First-principles data

Within PET-MAD-S 1.6 (machine-learned potential), Ti5Se4 in I4/m (under biaxial strain of +0.75% in the (001) plane) is found to have an average volume per atom of 18.4 Å³ per atom.

TaTiS4 in P-3m1 was studied in r2SCAN+rVV10, where its average volume per atom equals 19.3 Å³ per atom.

Within rigid-ion Morse (force field), TiZrSrBaO6 in Pmm2 (under biaxial strain of +1.5% in the (001) plane) (remark: doubtful) is found to have an average volume per atom of 13.9 Å³ per atom.

Within r2SCAN+D3(BJ), TiMoS4 in P-6m2 (+1.5% biaxial strain in the (0001) plane) is found to have an average volume per atom of 18.9 Å³ per atom.

Within EAM (force field), C14 Laves phase Fe2Ti in P63/mmc (+1.2% [0001] uniaxial strain) is found to have an average volume per atom of 13.3 Å³ per atom. Experimentally, unstrained Fe2Ti (P63/mmc) has a volume of 13.00 Å³/atom (diffraction).

In7Au4Sb in Amm2 (+3% [010] uniaxial strain) was studied in GGA-PBEsol, where its average volume per atom equals 23.9 Å³ per atom.

Al8YCa in Cmmm (+1.2% [010] uniaxial strain) was studied in LDA, where its average volume per atom equals 19.6 Å³ per atom.

TiZrHfS6 in R3 was studied in PBE+D3(BJ), where its average volume per atom equals 20.5 Å³ per atom.

TaVC2 in R-3m was studied in rSCAN, where its average volume per atom equals 10.1 Å³ per atom.

Within MACE-MPA-0 (machine-learned potential), ZnGeO2 in Cmc21 is found to have an average volume per atom of 12.8 Å³ per atom.

Al3PAs2 in Imm2 was studied in MACE-MPA-0 (machine-learned potential), where its average volume per atom equals 22.4 Å³ per atom.

Within MEAM (force field), FeCo in C2/c is found to have an average volume per atom of 11.6 Å³ per atom. In the lab, FeCo (Pm-3m) shows a volume of 11.66 Å³/atom (diffraction).